At the DFT-PBE level, NiZnTe₂(101̄0) surface [P3̄m1] (t_film = 7.3 Å) (remark: doubtful: it includes the strain energy of another functional's geometry) shows a surface energy of 0.1 J/m². According to rVV10, a sheet of SnGeSe₂ [Pmc2₁] (2 monolayers) (remark: doubtful) has an ionization potential of 5.0 eV. According to DFT-r2SCAN, the (001) surface of rock-salt NbC [Fm-3m] (11.1 Å film) has an electronic DOS in a window of about ±0.2 eV centered on the Fermi energy of 0.333 states/eV per atom. According to DFT-PBEsol, SO₆I₂ [C2/c] has a computed band gap Eg of 1.8 eV. According to HSE06@PBE, a (010) film of ZrSiN₂F₂ (with a thickness of about 7 Å, orientation given in the ordered crystal's own axes) has a computed direct gap Eg,dir of 4.069 eV. According to DFT-PBE, a neutral Te vacancy (next to 3 Bi) in a sheet of Bi2Sb2Se3Te3 (20-atom cell) (remark: doubtful) has an ionization potential of 4.8 eV. At the DFT-PBEsol level, BSb [F4̄3m] shows a highest phonon frequency at q = 0 for the cell used in the calculation of 629.8 cm^-1. According to WC, scheelite NbLaO₄(001) surface (t_film = 8.6 Å) has a computed direct gap Eg,dir of 3.737 eV. Measurements on bulk NbLaO4 (monoclinic fergusonite, C2/c) find a band gap of 4.35 eV (powder, UV-vis diffuse reflectance). According to optB88-vdW, the (010) surface of Ni2GeSi [Pmn21] (10.7 Å film) has a surface energy of 1.8 J/m². According to DFT-PBE, GaLuO₃ [R3c] has a stiffness matrix element C44 of 58.52 GPa, a highest phonon frequency at q = 0 for the cell used in the calculation of 610.0 cm^-1, a Hill-averaged Poisson ratio of 0.299, a speed of sound (longitudinal, polycrystalline) of 5.172 km/s, a S-wave velocity of the polycrystalline material of 2.770 km/s and a Debye temperature ΘD from the average sound velocity of 405.4 K. At the CHGNet 0.3.0 (machine-learned potential) level, rutile VO₂(100) surface (t_film = 11.3 Å) shows a surface energy of 0.5 J/m². According to SCAN, Mg-site Au (Au_Mg) in Pb₂Mg [P6̄m2] (25% Au doping) (remark: doubtful) has an electronic DOS in a window of about ±0.4 eV centered on the Fermi energy of 0.427 states/eV per atom. At the DFT-PBEsol level, Tl-site In (In_Tl) in TlMo₃Se₃ [P6₃/m] (substitution level 1/4) shows a cell parameter a of 8.846 angstrom, a c-axis length of 4.472 angstrom, a mean dopant–neighbour distance over the 12 closest atoms of 3.453 angstrom and a change in cell volume per atom of -0.682 %. At the DFT-r2SCAN level, O-site F (F_O) (site 3 of 8) in In₂Mg₃SiO₈ [P1] (substitution level 1/16) shows a cell parameter a of 3.404 angstrom, a cell parameter along the b axis of 5.823 angstrom, a c-axis length of 8.551 angstrom, a mean dopant–neighbour distance over the 2 closest atoms of 1.917 angstrom and a change in cell volume per atom of 4.316 %. According to DFT-PBE, a sheet of Sc₂Sb₂S₃Te₃ (remark: doubtful) has an EA of 4.8 eV. According to DFT-PBE, WTaSi₄(010) surface [Cmmm] (t_film = 4.0 Å) has a surface energy of 2.3 J/m². According to WC, NbTiBa₂S₆(101̄0) surface [P3̄m1] (t_film = 17.5 Å) has an electronic DOS in a window of about ±0.2 eV centered on the Fermi energy of 0.109 states/eV per atom. At the DFT-r2SCAN level, ZnBeSTe(112̄0) surface [R3m] (t_film = 7.8 Å) shows a computed direct gap Eg,dir of 2.480 eV. According to r2SCAN+rVV10, HgTe(100) surface [I4̄m2] (t_film = 5.9 Å) (remark: doubtful: it includes the strain energy of another functional's geometry) has a surface energy of 0.2 J/m². According to DFT-PBEsol, PtS2 [Pa-3] has a cell parameter a of 5.817 angstrom, a ρ of 8.746 g/cm³, a mean NN distance of 2.390 angstrom and a shortest nearest-neighbor distance of 2.390 angstrom. When PtS2 (P-3m1) is measured, the density is 7.66 g/cm³ (298 K). According to AM05, ZrHf [P6̄m2] has a formation energy per atom of 0.0 eV per atom. At the DFT (LDA) level, a (100) film of MoWSi₄ (approximately 8 Å in thickness, {001}-oriented in the parent tetragonal frame, arsenic in place of the outermost silicon) shows a workfunction of 4.9 eV. At the DFT-PBEsol level, WC-type NbN(112̄0) surface [P6̄m2] (t_film = 8.8 Å) shows a surface energy of 3.2 J/m². At the optB86b-vdW level, a sheet of SnTiS₄ [C2/m] (thickness 1 layer) shows a computed band gap Eg of 0.0 eV.